DFT results

Cu2GaAlO4 in C2/m, monoclinic by LDA → calculated E_gap 1.44 eV [expt.: CuAl0.5Ga0.5O2 (alloy, R-3m): band gap = 2.84 eV (optical absorption)]
SiGe in Pmm2, orthorhombic by GFN1-xTB (tight binding) → G_VRH 39.83 GPa, Young's modulus (Voigt–Reuss–Hill average) 102.0 GPa, νH 0.281, empirical-model Hv 6.015 GPa, vL (polycrystal) 6.008 km s⁻¹
AlGa3B4N4P4 in P-6m2, hexagonal, +1% biaxial strain in the (0001) plane by PBE+D3(BJ) → calculated E_gap 0.26 eV
cubic CsPbBr3 in Pm-3m, -2.4% uniaxial strain along [111] by r²SCAN (remark: without LO-TO splitting) → highest-frequency Γ mode without LO–TO splitting 89 cm⁻¹
CdMg4S5 in R3m, rhombohedral by r²SCAN → conduction-band effective mass 0.28 m₀
NbMoGe2Si2 in F222 by MS2 (remark: doubtful: it includes the strain energy of another functional's geometry) → formation enthalpy -0.28 eV atom⁻¹
Sc2TaNbO8 in P2, monoclinic, -2.4% uniaxial strain along [100] by LDA → conduction-band effective mass 2.09 m₀
BiAsN2F2 in C2/c, monoclinic by PBE+D3(BJ) → formation enthalpy -0.57 eV atom⁻¹
MgSnAl4O8 in F-43m, cubic by SevenNet-l3i5 (machine-learned potential) → volume per atom 10.9 Å³/atom
Bi3SbS2Te4 in Cm, monoclinic, +3.38% shear strain between [100] and [010] by LDA → mean nearest-neighbour distance 2.883 angstrom, shortest S–neighbor distance in the first coordination shell 2.588 angstrom, first-shell S bond distance (max.) 3.175 angstrom
Hf2CN in C2/m by PBE → electronic density of states near the Fermi level (within about 0.2 eV) 0.229 states/eV per atom
orthorhombic calcium hafnium oxide by PBE → conduction-band effective mass 0.82 m₀
Be4Se3S in P-43m, cubic, -1% biaxial strain in the (111) plane by LDA (remark: doubtful; without LO-TO splitting) → highest-frequency Γ mode without LO–TO splitting 680 cm⁻¹
Y2Sc3In2N7 in R3m, rhombohedral, +1% biaxial strain in the (0001) plane, other dimensions held by PET-OMat-S+D3(BJ) (machine-learned potential) → strain energy 3.497 meV per atom, average in-plane stress (tensile positive) 4.386 GPa
rocksalt hafnium monocarbide, +3.38% shear strain between [001] and [110] by LDA → calculated E_gap 0.00 eV
SnSiO4 in P21/c, monoclinic, -1% uniaxial strain along [100] by LDA → conduction-band effective mass 0.31 m₀
V4Se3S3Te2, 2D sheet by PBE+D3(BJ) → calculated E_gap 0.00 eV
Hf3InN4 in Pm-3m, cubic by PBEsol → vL (polycrystal) 5.686 km s⁻¹, aggregate shear-wave velocity VS 3.114 km s⁻¹, Debye temperature from elastic constants 454.4 K
Fe2Ga in Cmmm, orthorhombic by PBEsol → D_calc 8.490 g cm⁻³, mean nearest-neighbour distance 2.389 angstrom, unit cell dimension a 4.042 angstrom, lattice parameter b 7.009 angstrom, cell parameter along the c axis 2.505 angstrom, ⟨d⟩ from the Ga site to its 14 NNs 2.629 angstrom
HfTa2Mo3C6 in Pm by PBEsol → electronic density of states near the Fermi level (within about 0.4 eV) 0.404 states/eV per atom
BST 50/50 (BaSrTi2O6) in Cm, monoclinic, +1% biaxial strain in the (001) plane by MACE-MPA-0+D3(BJ) (machine-learned potential) → lowest zone-center optical phonon frequency (negative if imaginary) 83.94 cm⁻¹
SnLa2TiO6 in R-3 by PBEsol → volume per atom 14.2 Å³/atom
LiH2OI in Cmcm by PBEsol → volume per atom 14.8 Å³/atom
CdHgS2 in R3m, rhombohedral, on the lattice of MgHgS2 by PBE (remark: doubtful: the gap is so narrow that the bands may be inverted) → conduction-band effective mass 0.03 m₀